[revTPSS] FeB-type thorium monosilicide: ΔHf = -0.80 eV atom⁻¹ [measured: formation enthalpy = -126 kJ/mol (298 K)]
[revPBE] monoclinic chromous sulfide: ΔHf = -0.49 eV atom⁻¹ [measured: formation enthalpy = -155.65 kJ/mol, or -0.8066 eV/atom (monoclinic, 298 K)]
[RPA] β-FeB (space group Pnma), on the r2SCAN structure: ΔHf = -0.24 eV atom⁻¹ [measured: formation enthalpy = -71.2 kJ/mol (orthorhombic)]
[rVV10] ytterbium dialuminide (YbAl2) (space group Fd-3m): ΔHf = -0.43 eV atom⁻¹
[B3LYP] BaSn2S5 (space group Pccn): ΔHf = -0.92 eV atom⁻¹
[PBE0] mullite-type PbAlO(BO3): ΔHf = -2.40 eV atom⁻¹
[r²SCAN] V6O13 (space group C2/m): ΔHf = -2.61 eV atom⁻¹ [measured: formation enthalpy = -1062 kcal/mol, or -2.424 eV/atom (298 K)]
[B3LYP] PbCrO4 (space group P21/c): ΔHf = -1.67 eV atom⁻¹ [measured: formation enthalpy = -217.7 kcal/mol, or -1.573 eV/atom (298 K)]
[revPBE] MnSiO3 (space group P21/c): ΔHf = -2.12 eV atom⁻¹ [measured: MnSiO3 (P-1): formation enthalpy = -2.738 eV/atom (298 K, crystalline)]
[HSE] lanthanum calcium oxoborate (Ca4LaO(BO3)3) (space group Cm): ΔHf = -3.08 eV atom⁻¹
[r²SCAN+rVV10] ScOs2 (space group P6_3/mmc): ΔHf = -0.39 eV atom⁻¹
[HSEsol] Tl4Nb2S11 (space group P-1): ΔHf = -0.62 eV atom⁻¹
[GGA-PBEsol] C16 Zr2Ni: ΔHf = -0.35 eV atom⁻¹ [measured: formation enthalpy = -112 kJ/mol (powder, calorimetry)]
[r²SCAN+D4] FeB-type MnB (space group Pnma): ΔHf = -0.51 eV atom⁻¹ [measured: formation enthalpy = -75.3 kJ/mol (orthorhombic, 298.15 K)]
[HSEsol] Tl2BiP2S7 (space group C2/c): ΔHf = -0.43 eV atom⁻¹
[B3LYP] alpha-cuprous azide: ΔHf = 0.61 eV atom⁻¹ [measured: formation enthalpy = 281 kJ/mol]
[r²SCAN+D3] Tl3CuNb2Se12 (space group P2_1/c) (remark: D3 may have made this false): ΔHf = -0.53 eV atom⁻¹
[vdW-DF3-opt2] rhodochrosite (manganous carbonate): ΔHf = -1.54 eV atom⁻¹ [measured: formation enthalpy = -213.9 kcal/mol, or -1.855 eV/atom (crystalline)]
[PBE+D3] orthorhombic germanium disulphide (space group Fdd2): ΔHf = -0.34 eV atom⁻¹ [measured: GeS2 (P21/c): formation enthalpy = -125 kJ/mol (at 298 K, by fluorine bomb calorimetry)]
[GGA-PBEsol] erbium monosilicide (ErSi) (space group Cmcm): ΔHf = -0.90 eV atom⁻¹
[GGA-PBE] TbB2 (space group P6/mmm): ΔHf = -0.53 eV atom⁻¹
[PBE+D3] Gd(NO3)(OH)2 (space group P2_1): ΔHf = -1.55 eV atom⁻¹
[r²SCAN+rVV10] LuCd4O(BO3)3 (space group Cm): ΔHf = -2.28 eV atom⁻¹
[revPBE+D3] Cr2N (space group P-31m): ΔHf = -0.40 eV atom⁻¹ [measured: formation enthalpy = -30.5 kcal/mol, or -0.441 eV/atom (298 K)]